DFT results

PbCoNa2O4 (space group #12) / PET-OMat-S (machine-learned potential) / shear modulus (Hill average): 51.25 GPa / Young's modulus (Hill average): 128.7 GPa / Poisson's ratio (Hill average): 0.256 / longitudinal speed of sound in a polycrystal: 5.003 km/s / transverse speed of sound in a polycrystal: 2.867 km/s / elastic Debye temperature: 408.4 K
AlGa3InN5 (space group #8), under uniaxial strain of +2% in the [100] direction / DFT-PBE / longest distance from N to its first shell of neighbours: 2.190 Å / mean transverse strain: -0.387 %
α-B (space group #166) / DFT (r2SCAN) / calculated band gap: 1.60 eV; vs observed: B (phase not stated): band gap 1.55 eV (298 K)
ReVMo2S8 (space group #25), +1% isotropic strain within the (010) plane / DFT (LDA) / density of states within about 0.4 eV of the Fermi level: 0.360 states/eV per atom / energy relative to the unstrained cell: 2.294 meV/atom / mean in-plane stress, positive in tension: 2.353 GPa
wurtzite InN (space group P63mc) / hybrid DFT (HSE06) / calculated smallest direct gap: 0.829 eV; vs observed: band gap 0.7 eV (photoluminescence)
MnVZr (space group #74), under uniaxial strain of +0.75% in the [010] direction / DFT-PBE / density of states within about 0.2 eV of the Fermi level: 0.853 states/eV per atom / energy relative to the unstrained cell: 0.368 meV/atom / uniaxial stress, positive in tension: 1.084 GPa
Cd2AsCl (space group P3m1), -1% uniaxial strain along [0001] / DFT-PBEsol / volume: 28.6 Å³/atom
ScRbO2 (space group #194) / PET-MAD-S 1.6 (machine-learned potential) / volume: 14.7 Å³/atom; vs observed: volume 14.63 Å³/atom (diffraction)
Pd2Co2SiGe (space group #187) / DFT (LDA) (remark: not the ground state) / density of states within about 0.2 eV of the Fermi level: 0.750 states/eV per atom / spin polarisation near the Fermi level: -16.22 % / largest spin moment on one atom: 0.260 μB
AlPtMo6 (space group #200) / DFT-PBEsol / lattice constant a: 4.942 Å / density: 10.98 g/cm³ / mean distance to the nearest neighbour: 2.510 Å
Nb2MnO6 (space group #136), under uniaxial strain of -1.6% in the [110] direction / CHGNet 0.3.0 (machine-learned potential) / energy relative to the unstrained cell: 2.069 meV/atom / uniaxial stress, positive in tension: -3.359 GPa
2H-SnS2 (space group P-3m1), +1.6% biaxial strain in the (0001) plane, other dimensions held / PBE+D3(BJ) / hole mass (harmonic mean over directions): 0.470 m_e / energy relative to the unstrained cell: 5.492 meV/atom / mean in-plane stress, positive in tension: 2.353 GPa
AlSc2N3 (space group #139) / PET-MAD-S 1.6 (machine-learned potential) / volume: 10.4 Å³/atom
FeTa2Zr (space group #123) / SevenNet-l3i5 (machine-learned potential) / energy of formation: -0.03 eV/atom
ZrRbCsBr3I3 (space group #5) / DFT-PBEsol / mean distance from the Zr site to its 6 nearest neighbours: 2.736 Å
ordered Sc0.5In0.5N (space group #166), under uniaxial strain of +1.6% in the [0001] direction / PET-MAD-S 1.6 (machine-learned potential) / energy relative to the unstrained cell: 3.348 meV/atom / uniaxial stress, positive in tension: 5.526 GPa
Co5Ir (space group #12), under uniaxial strain of +1% in the [100] direction / LDA (VWN) / calculated band gap: 0.00 eV
PbSrO3 (space group #74) / PBE0@PBE / calculated band gap: 1.55 eV; vs observed: PbSrO3 (Pnma): band gap 1.76 eV (optical)
ordered Ge0.875Si0.125 (space group #25), +3% isotropic strain within the (100) plane / DFT (LDA) / energy relative to the unstrained cell: 20.57 meV/atom / mean in-plane stress, positive in tension: 4.715 GPa
PbSiCl6 (space group #149) / MACE-MPA-0+D3(BJ) (machine-learned potential) / volume: 30.6 Å³/atom
Al4Se3S (space group P3m1), +3% biaxial strain in the (0001) plane, other dimensions held / revPBE+D3(BJ) / hole mass (harmonic mean over directions): 0.432 m_e / energy relative to the unstrained cell: 14.77 meV/atom / mean in-plane stress, positive in tension: 3.435 GPa
MoSSe, sheet, +2% biaxial strain in its plane / GFN1-xTB (tight binding) (remark: without LO-TO splitting) / top optical phonon: 367 cm-1
ordered Mg0.5Zn0.5Se (space group #156) / DFT-PBE / mean electron mass: 0.14 m_e
CuAl (space group #194) / PET-OMat-S (machine-learned potential) / volume: 13.6 Å³/atom; vs observed: CuAl (C2/m): volume 14.03 Å³/atom (diffraction)